First-principles data

Formula; Space group; Case; Functional; Remark; Theoretical energy band gap [eV]; measured
(001) Co2C surface; Pnnm; film 5.7 angstroms in thickness; DFT (PBEsol); -; 0.00; -
SiC; Amm2; (010) surface, 9.4 Å film; hybrid DFT (HSE06); -; 0.00; bulk SiC (4H polytype, P63mc): band gap 3.26 eV
(100) Hf2NiSi2 surface; P4/mbm; film 6.1 angstroms in thickness; HISS; doubtful: the gap is so narrow that the bands may be crossed or inverted; 0.14; -
(11-20) Al2B2P3As surface; P3m1; film 3.5 angstroms in thickness; hybrid DFT (HSE06); -; 1.86; -
Au2Ag3; Immm; -; MS-B86bl; -; 0.00; -
MgAg2SiS4; I-42m; (100) surface, 13.7 Å film; DFT (PBEsol); -; 1.12; -
LaNiGe; P6_3/mmc; -; HISS; -; 0.00; -
Au3In2Sn; -; (010) film, about 8 Å thick (on the ordered crystal's own axes), with Bi for the outermost In; hybrid DFT (HSE06); -; 0.00; -
Ga2Al3BSb4As2; Cm; -; hybrid DFT (HSE06); -; 0.80; -
MoPt2Cu; P4/mmm; -; DFT (PBEsol); -; 0.00; -
NiAl12; Im-3; (001) surface, 3.7 Å film; HSE12s; -; 0.00; -
(11-20) GeHfO3 surface; R3m; film 8.6 angstroms in thickness; r²SCAN+D3(BJ); -; 3.45; -
NbAg; Pm-3m; -; PBEsol+DMFT; -; 0.00; -
TaMo3; Immm; -; optPBE-vdW; -; 0.00; -
IrPtSn4; P4/mmm; -; hybrid DFT (HSE06); -; 0.00; -
(100) Si2C surface; I-4m2; film 6.5 angstroms in thickness; hybrid DFT (HSE06); -; 0.00; -
Y2Mo2Ge2C; -; thin (100)-oriented layer, film thickness ~9 Å, plane indexed on the ordered lattice; DFT (LDA); -; 0.00; -
(100) CsMgBi surface; P4/nmm; film 7.5 angstroms in thickness; TM; -; 0.50; -
(100) GdCuO3 surface; Pnma; film 6.2 angstroms in thickness; HISS; -; 2.08; -
RbLiPdF6; P312; -; hybrid DFT (HSE06); -; 4.74; -
(10-10) PtAg surface; P-3m1; film 9.6 angstroms in thickness; r²SCAN+SOC; -; 0.00; -
CrIr2Rh; I4/mmm; -; DFT (LDA); -; 0.00; -
(110) CrMn2Al surface; P4/mmm; film 6.0 angstroms in thickness; PBEsol+DMFT; -; 0.00; -
(001) Mn2Ni4Zn3 surface; C2/m; film 14.7 angstroms in thickness; PBEsol+DMFT; -; 0.00; -
(11-20) NiAuIn2 surface; P-3m1; film 4.2 angstroms in thickness; hybrid DFT (HSE06); -; 0.00; -
Rb2ZrBr6; -; thin (111)-oriented layer, film thickness ~12 Å, plane indexed on the ordered lattice; hybrid DFT (HSE06); -; 3.94; -
Rb2CaSn2Se4; C2/m; (010) surface, 4.2 Å film; HSE12; -; 2.03; -
(100) LaZnAl surface; Pnma; film 11.5 angstroms in thickness; hybrid DFT (HSE06); -; 0.00; -
IrSF; P3m1; sheet, 1 layer; MS2; -; 2.06; -
S; P3_221; -; GW (G0W0 from HSE06); -; 3.80; S (Fddd): band gap 2.6 eV (300 K)
(101) RbCaCl3 surface; P4/mbm; film 4.4 angstroms in thickness; hybrid DFT (HSE06); -; 6.40; -
Mn2Ru4SbAs; P4/mmm; -; DFT (LDA); -; 0.00; -